Simulation summary

Q: What does r2SCAN meta-GGA give for Cs3AuPb4 in Pmmn?
A: The cell volume per atom is 45.7 A^3/atom.

Q: What does r2SCAN meta-GGA give for Ta6Fe16Ge7 in Fm-3m?
A: The cell volume per atom is 13.3 A^3/atom.

As measured, Rb3BP2 (C2/c) has a volume of 32.33 Å³/atom (diffraction).
Q: What does r2SCAN meta-GGA give for Rb3BP2 in C2/c?
A: The cell volume per atom is 32.6 A^3/atom.

In the lab, Cd3(BO3)2 (Pnnm) shows a volume of 11.70 Å³/atom (290 K, diffraction).
Task: estimate the r2SCAN meta-GGA result for Cd3(BO3)2 in Pnnm.
Answer: cell volume per atom 11.8 A^3/atom

Q: What does r²SCAN+U give for AgCrO4 in P-1?
A: The cell volume per atom is 14.1 A^3/atom.

When Sr2CuTeO6 (I4/m) is measured, the volume is 12.49 Å³/atom (diffraction).
Task: estimate the r²SCAN+U result for double perovskite Sr2CuTeO6.
Answer: cell volume per atom 12.6 A^3/atom

Task: estimate the r2SCAN meta-GGA result for Ta3AlC in Cmcm.
Answer: cell volume per atom 14.8 A^3/atom

Q: What does r2SCAN meta-GGA give for Ti2SnO6 in P21/c?
A: The cell volume per atom is 11.0 A^3/atom.

Task: estimate the r²SCAN+rVV10 result for LiAgGa2Se4 in I-4.
Answer: cell volume per atom 23.7 A^3/atom

Experimentally, K2S3O6 (Pnma) has a volume of 17.43 Å³/atom (diffraction).
Task: estimate the r2SCAN meta-GGA result for K2S3O6 in Pnma.
Answer: cell volume per atom 17.5 A^3/atom

Q: What does r2SCAN meta-GGA give for GaAsO4·H2O in P-1?
A: The cell volume per atom is 9.6 A^3/atom.

Q: What does r2SCAN meta-GGA give for spinel ZnSc2O4?
A: The cell volume per atom is 11.9 A^3/atom.